DFT-PBE predicts that TaTiAl10 [P312] (remark: doubtful: it includes the strain energy of another functional's geometry) has a formation energy from the elements of -0.17 eV per atom.

DFT (LDA) predicts that NbPI [P3m1] has a computed bandgap of 0.00 eV.

DFT-PBEsol gives wurtzite InAs [P6_3mc] a unit-cell parameter a of 4.288 Å, a unit-cell parameter c of 7.048 Å, a density of 5.615 g/cm^3 and a ⟨d_NN⟩ of 2.630 Å. Experiment gives it a = 4.274 Å (wurtzite). Experiment gives InAs (zincblende, F-43m) a density of 5.7 g/cm³ (298 K).

LDA (VWN) gives ordered Nb0.75Ta0.25Co3 [R-3m] a computed bandgap of 0.00 eV.

DFT-PBEsol gives KLaZrBiO6 [F-43m] (remark: doubtful) a cell volume per atom of 15.0 Å³ per atom.

CHGNet 0.3.0 (machine-learned potential) gives ordered Cd0.75Zn0.25S [P-43m] a cell volume per atom of 24.7 Å³ per atom.

DFT-PBE gives VSnS2Se2 [P3m1] (remark: doubtful: it includes the strain energy of another functional's geometry) a formation energy from the elements of -0.45 eV per atom.

DFT-PBE predicts that hexagonal La2O2S [P-3m1] (+1.5% biaxial strain in the (0001) plane, other dimensions held) (remark: doubtful) has an ε(0) of 19.3.

WC predicts that V4Zn5 [I4/mmm] (+1.6% biaxial strain in the (001) plane, other dimensions held) has a near-Fermi-level density of states (DOS, window half-width ≈ 0.2 eV) of 0.696 states/eV per atom.

PET-OMAD-S (machine-learned potential) predicts that ordered Ga0.5Al0.5Sb [Cm] (+1.6% uniaxial strain along [001]) has a cell volume per atom of 29.0 Å³ per atom.

DFT-PBEsol gives Hg3Cd4SeTe6 [Cm] a density of 6.716 g/cm^3, a ⟨d_NN⟩ of 2.768 Å, a unit-cell parameter a of 15.12 Å, a b of 4.564 Å, a unit-cell parameter c of 13.65 Å and a β (conventional cell) of 95.66 deg.

RPBE predicts that rhombohedral KNbO3 [R3m] (+1% uniaxial strain along [11-20], other dimensions held) (remark: doubtful) has a direction-averaged hole mass m_h (harmonic mean) of 1.719 m_0.

EAM (force field) predicts that CoCu [Cmmm] has a lowest optical phonon frequency at Γ (imaginary shown as negative) of -68.33 1/cm.

PET-OMat-S+D3(BJ) (machine-learned potential) gives BiBr3 [P6_322] (-4.5% biaxial strain in the (0001) plane, other dimensions held) a strain energy of 29.91 meV per atom and an average in-plane stress (tensile positive) of -3.756 GPa.

HSE06@PBE gives CdZnGa4O8 [F-43m] (-3.6% biaxial strain in the (110) plane, other dimensions held) a computed bandgap of 3.99 eV.

PBE+SOC predicts that Cs2CuYBr6 [Fm-3m] (remark: without LO-TO splitting) has a top zone-centre optical mode of 175 1/cm.

DFT-PBE gives a sheet of Sb2STe2 (+2.4% biaxial strain in its plane) a strain energy of 4.465 meV per atom and an average in-plane stress (tensile positive) of 0.929 N/m.

HSE06@PBE predicts that M'-YTaO4 [P2/c] has a computed bandgap of 5.96 eV. When it is measured, the optical gap is 5.1 eV (at an unstated temperature, from absorption and luminescence, on a powder).

GFN1-xTB (tight binding) gives Ge3Si11 [Imm2] (-1.5% uniaxial strain along [100]) a cell volume per atom of 22.3 Å³ per atom.

PET-OMat-S (machine-learned potential) predicts that Ni2Cu3Ag3 [P-6m2] has a B_0 of 113 GPa.

DFT-PBE gives PbSi7C8 [P3m1] (remark: doubtful: it includes the strain energy of another functional's geometry) a formation energy from the elements of 0.08 eV per atom.

PET-MAD-S 1.6 (machine-learned potential) predicts that rock salt SnTe [Fm-3m] has a G_Hill of 20.09 GPa, an E_VRH of 51.22 GPa, a c11 of 100.3 GPa, a c12 of 6.71 GPa, a c44 of 10.46 GPa and a Poisson's ratio (Hill) of 0.275. In experiments on it, the shear modulus is 20.8 GPa (isotropic average of measured elastic constants), the Young's modulus is 51.2 GPa (ultrasonic pulse echo), the C11 is 109.3 GPa (cubic, 293 K), the C12 is 7.5 GPa (298 K), the C44 is 11.72 GPa (298 K) and the Poisson's ratio is 0.3 (ultrasonic pulse echo).

DFT-PBE gives rutile GeO2 [P4_2/mnm] (-2% biaxial strain in the (001) plane) a strain energy of 8.608 meV per atom and an average in-plane stress (tensile positive) of -6.977 GPa.

PET-OMat-S (machine-learned potential) predicts that HfNb2WN2 [P4mm] has a G_Hill of 67.39 GPa, an E_VRH of 183.9 GPa, a c11 of 315.8 GPa, a c12 of 188.5 GPa, a c13 of 186.6 GPa and a c33 of 284.4 GPa.

DFT-PBEsol predicts that CPb3 [P-4m2] (+3% biaxial strain in the (001) plane) has a unit-cell parameter a of 3.669 Å, a unit-cell parameter c of 8.265 Å, a density of 9.454 g/cm^3, a ⟨d_NN⟩ of 2.546 Å, a shortest C nearest-neighbour distance of 2.290 Å and a longest C–neighbour distance in the first coordination sphere of 2.290 Å.

DFT-r2SCAN gives ordered Sn0.25Si0.75C [P-43m] (-3.6% uniaxial strain along [111]) a strain energy of 22.56 meV per atom and an axial stress under uniaxial loading (tensile positive) of -17.36 GPa.

DFT-PBEsol predicts that BaMgSe2 [R-3m] (at 4 GPa) has a cell volume per atom of 25.4 Å³ per atom.

rev-vdW-DF2 predicts that SiPSe3 [C2/m] has a density of 4.241 g/cm^3, a ⟨d_NN⟩ of 2.338 Å, a unit-cell parameter a of 7.202 Å, a b of 10.43 Å, a unit-cell parameter c of 6.719 Å and a β (conventional cell) of 113.3 deg.

DFT-PBE predicts that Rb2SrPbBr6 [P2_1/c] (-3.6% uniaxial strain along [100]) has a unit-cell parameter a of 11.21 Å, a b of 8.195 Å, a unit-cell parameter c of 8.536 Å, a density of 4.002 g/cm^3, a ⟨d_NN⟩ of 3.118 Å and a shortest Rb nearest-neighbour distance of 3.431 Å.

DFT-r2SCAN predicts that ZnCd3O4 [P-43m] (+0.75% uniaxial strain along [001]) has a cell volume per atom of 15.2 Å³ per atom.

DFT-HSE06 gives a freestanding sheet of Nb4Te3SSe4 (+3.2% uniaxial strain along a shortest lattice vector) an E_vac − E_F of 5.00 eV.

DFT-r2SCAN predicts that ordered Ga0.6Al0.4N [R3m] (-0.75% biaxial strain in the (0001) plane) has a computed bandgap of 2.83 eV. In experiments on Ga0.6Al0.4N (alloy, wurtzite, P63mc), the band gap is 4.22 eV (film, 295 K, optical transmission).